crystal; symmetry; case; theory; remark; calculated widest band gap in the vicinity of the Fermi level [eV]; experiment
ordered In0.2Al0.8N; Imm2; neutral Al vacancy (site 1 of 2), 50-atom simulation cell; DD-RSH-CAM; doubtful; 1.852; In0.2Al0.8N (alloy, P63mc): band gap 4.44 eV (film, in the basal plane, 300 K, spectroscopic ellipsometry)